According to DFT (LDA), a two-dimensional crystal of PbI₂ (lead iodide) (+0.5% in-plane biaxial strain) has a theoretical minimum direct band gap of 2.821 eV. According to r2SCAN+rVV10, HfTa₂S₂Se₄ in P3m1 has a DOS near EF (about ±0.2 eV) of 0.592 states/eV per atom. According to SevenNet-0 (machine-learned potential), Mo₄Ir₂PtAg in Pmm2 (+1.5% biaxial strain parallel to (001)) has an elastic strain energy of 6.638 meV per atom and an average in-plane normal stress (+ tensile, − compressive) of 4.550 GPa. At the DFT (PBEsol) level, Li₃AgAl₄O₈ in R-3m (remark: doubtful: the cell is unstable against strain in DFT) shows a c11 of 279.0 GPa, a c12 of 74.11 GPa, a c13 of 43.40 GPa, a c33 of 414.6 GPa and a c44 of -12.70 GPa. At the DFT (r2SCAN) level, In2CuCrS4 in Amm2 shows a net magnetization of 0.60 μB per atom. At the SevenNet-l3i5 (machine-learned potential) level, TiPtSi in P-62m shows a cell volume per atom of 15.0 A^3/atom. According to PBEsol+DMFT, BaCr₂O₅ in Pmmn (+3% uniaxial deformation along [001]) has a largest long-lived d-shell local moment in the paramagnetic state of 1.920 μ_B and a max. d-shell μ_inst of 2.287 μ_B. According to WC, LaYCu₂O₄ in P-3m1 has an effective mass of electrons of 0.85 m_e. At the PBEsol+D3(BJ) level, AuSnSb in F-43m (remark: doubtful: it includes the strain energy of another functional's geometry) shows a formation energy from the elements of -0.03 eV per atom. At the MACE-MPA-0 (machine-learned potential) level, Ba₂AgAu₄Sb₃ in P-4m2 shows a formation energy from the elements of -0.58 eV per atom. According to hybrid DFT (HSE06), SrLu2HfO6 in R-3 (on the lattice of SrLa2HfO6) has a c33 of 172.4 GPa, a c44 of 44.24 GPa, a Poisson's ratio (Voigt–Reuss–Hill average) of 0.220, an aggregate compressional wave velocity VP of 4.695 km/s, a vt (polycrystal) of 2.814 km/s and a Debye temperature from elastic constants of 369.2 K. According to DFT (PBEsol), Hg₃Cd₂S₅ in R3m has a cell volume per atom of 25.2 A^3/atom. According to TM, Ni₅PtCu₁₀ in Cmmm (remark: doubtful) has a DOS near EF (about ±0.4 eV) of 1.054 states/eV per atom. According to AM05, defect chalcopyrite mercury gallium selenide (+1% uniaxial deformation along [001]) has a direction-averaged hole mass mh (harmonic mean) of 0.244 m_e. According to RPA@PBEsol, TiMoMn₄ in F-43m (remark: doubtful: it includes the strain energy of another functional's geometry) has a formation energy from the elements of -0.13 eV per atom. According to MACE-MPA-0 (machine-learned potential), Mg₂GeSn₃O₆ in Cm has a cell volume per atom of 17.8 A^3/atom. According to HSE06+D3(BJ), C₁₈H₁₀I₂O₂S₂ in P2₁/c has a cell volume per atom of 12.7 A^3/atom. According to DFT (PBEsol), HfTa3O6 in R-3 has a cell volume per atom of 13.7 A^3/atom. At the PET-OMat-S (machine-learned potential) level, SrO₂ (strontium peroxide) in Pnma (-1.6% biaxial strain parallel to (001)) shows a cell volume per atom of 17.6 A^3/atom. Measurements on unstrained SrO2 (I4/mmm) find a volume of 13.76 Å³/atom (diffraction). According to r2SCAN+rVV10, Sn₂Te in Cmcm has a calculated density of 5.587 g/cc, an average nearest-neighbor distance of 2.802 Å, an a of 4.691 Å, a lattice parameter b of 21.12 Å, a lattice constant c of 4.380 Å and an avg. NN distance at the Sn site (4 neighbors) of 2.820 Å. At the DFT (PBEsol) level, SnSi₇ in I-42m shows a frequency of the lowest Γ-point optical mode (negative values denote imaginary frequencies) of 101.7 cm⁻¹. At the rev-vdW-DF2 level, Sn₂GeS₆ in R-3 (external pressure of 3 GPa) shows a cell volume per atom of 20.3 A^3/atom. According to DFT (PBEsol), 4H-germanium has a spectral reflectance at 589 nm of 49.50 %, an index of refraction at 589 nm of 4.913, an imaginary refractive index (589 nm) of 1.987, an index of refraction at 193 nm of 0.796 and an imaginary refractive index (193 nm) of 2.551. Experiment gives Ge (diamond, Fd-3m) a refractive index of 4.02 (298 K). According to DFT (r2SCAN), Mn₃Nb₂Ru₃ in Cmmm (lattice parameters set to Nb₂V₃Ru₃ values) has an average nearest-neighbor distance of 2.654 Å and an average Mn-site bond length (first coordination sphere) of 2.802 Å. According to DFT (r2SCAN), Ag₃InAl₂Se₆ in I-4 (external pressure of 6 GPa) has a direction-averaged hole mass mh (harmonic mean) of 0.470 m_e. According to DFT (r2SCAN), C10H6S2 in P-1 (at 1 GPa) has a theoretical minimum direct band gap of 2.611 eV. At the vdW-DF-C09 level, CaAg₂Si₂ in I4/mmm (+2.4% biaxial strain parallel to (100)) shows a cell volume per atom of 19.4 A^3/atom. According to SG4, Ni₃AgCuGa₃ in Pmm2 (+1.5% biaxial strain parallel to (100)) has a DOS near EF (about ±0.2 eV) of 0.502 states/eV per atom. According to PET-OMat-S (machine-learned potential), MnPtTe in R3m (-0.5% uniaxial strain along [1-100]) has a cell volume per atom of 21.3 A^3/atom. According to hybrid DFT (HSE06), LaY₄ in Cmmm has an incompressibility of 35 GPa. According to DFT (PBEsol), Au₂GaAsSe₄ in I-4 has a cell volume per atom of 25.5 A^3/atom. According to DFT (r2SCAN), ZnInGeAs3 in Cm has a minimum distance from In to its nearest neighbors of 2.619 Å and a maximum first-shell In–neighbour separation r_max of 2.660 Å.